Simulation summary

In experiments on Ga0.25Al0.75N (alloy, wurtzite, P63mc), the band gap is 5.25 eV (film, 300 K, deep-UV photoluminescence). HSE12 predicts that monoclinic ordered Ga$_{0.25}$Al$_{0.75}$N (C2/m) (biaxial ε$_{∥}$ = -3%, (001) plane) has a calculated smallest valence-to-conduction band gap at the same k-point of 5.995 eV.

rVV10 gives trigonal WPtS$_{3}$Se (P3m1) (remark: without LO-TO splitting) an ω$_{max}$(Γ) of 330 1/cm.

PET-OMat-S (machine-learned potential) predicts that PrFe2SiGe (Cmcm) has a cell volume per atom of 16.5 Å³/atom.

WC predicts that tetragonal CaAu$_{4}$Ag$_{2}$ (I4/mmm) has a density of electronic states g(E) within roughly 0.2 eV on either side of the Fermi level of 0.310 states/eV per atom.

GFN1-xTB (tight binding) predicts that beta-Si$_{3}$N$_{4}$ (+1% uniaxial deformation along [0001]) has an E(ε) − E(0) of 1.126 meV/atom and a uniaxial stress σ (positive in tension) of 3.169 GPa.

vdW-DF3-opt2 predicts that CsNa2RhCl6 (R-3) (remark: doubtful) has a hole effective mass m$_{h}$* harmonically averaged over directions of 3.700 m0.

DFT (PBEsol) gives tetragonal AuCd$_{2}$InS$_{4}$ (I$\bar{4}$2m) (remark: without LO-TO splitting) an ω$_{max}$(Γ) of 306 1/cm.

PET-MAD-S 1.6 (machine-learned potential) gives rhombohedral ordered NbGa$_{0.5}$Al$_{1.5}$ (R$\bar{3}$m) a ΔE$_{f}$ of -0.33 eV atom⁻¹.

DFT (r2SCAN) predicts that cubic BaSrMg (F$\bar{4}$3m) (using the BaSrIn cell parameters) (remark: doubtful: two programs disagree under PBEsol) has a room-temperature resistivity of 106.5 μΩ-cm.

DFT (PBEsol) predicts that hexagonal SrCu$_{3}$Ag$_{2}$ (P6/mmm) has a cell volume per atom of 17.6 Å³/atom.

DFT (r2SCAN) gives tetragonal RuRh$_{2}$Al$_{3}$ (P4/mmm) a cell volume per atom of 13.2 Å³/atom.

hybrid DFT (HSE06) gives monoclinic CsLiMgS$_{2}$ (C2/m) (remark: without LO-TO splitting) an ω$_{max}$(Γ) of 414 1/cm.

hybrid DFT (HSE06) predicts that rhombohedral KRhSe$_{2}$ (R$\bar{3}$m) has a calculated energy gap of 1.82 eV.

DFT (PBEsol) gives ullmannite-type IrBiS a calculated energy gap of 0.69 eV.

r2SCAN+D3(BJ)-ATM gives orthorhombic HfSn$_{3}$O$_{8}$ (C222) a calculated smallest valence-to-conduction band gap at the same k-point of 3.266 eV.

DFT (PBEsol) predicts that tetragonal Ti$_{3}$Cu$_{2}$ (I4/mmm) (remark: without LO-TO splitting) has an ω$_{max}$(Γ) of 298 1/cm.

hybrid DFT (HSE06) gives rhombohedral SrMnF$_{6}$ (R$\bar{3}$m) a ΔE$_{f}$ of -3.11 eV atom⁻¹.

DFT (PBEsol) predicts that orthorhombic RbO$_{2}$Cl (Cmcm) (under biaxial strain of +1% in the (001) plane, other dimensions fixed) has an E(ε) − E(0) of 0.539 meV/atom and a ⟨σ$_{∥}$⟩ (tension positive) of 0.424 GPa.

DFT (r2SCAN) gives tetragonal RhIn$_{6}$ (P4/mmm) (using the NiIn$_{6}$ cell parameters) an average nearest-neighbor distance of 2.843 Å and a mean distance d$_{avg}$ of the 8 nearest atoms from the Rh site of 2.729 Å.

DFT (r2SCAN) predicts that BaLaZn2Sn2 (P-3m1) has a room-temperature resistivity of 111.0 μΩ-cm.

When Sr2Nb2O7 (Cmc21) is measured, the volume is 13.58 Å³/atom (diffraction). DFT (PBEsol) gives monoclinic Sr$_{2}$Nb$_{2}$O$_{7}$ (C2/m) a cell volume per atom of 17.6 Å³/atom.

HSE12s+SOC predicts that tetragonal Cu$_{2}$ZnHfS$_{4}$ (I$\bar{4}$2m) (biaxial ε$_{∥}$ = +0.8%, (001) plane) has a calculated energy gap of 2.51 eV.

As measured, CdGa2S4 (I-4) has a static permittivity of 12.3 (in the basal plane, 300 K). DFT (PBEsol) predicts that tetragonal CdGa$_{2}$S$_{4}$ (P$\bar{4}$2m) has a total (electronic + ionic) dielectric constant of 9.5.

hybrid DFT (HSE06) predicts that tetragonal LaSc$_{2}$Ga$_{3}$ (P4/mmm) has a cell volume per atom of 21.3 Å³/atom.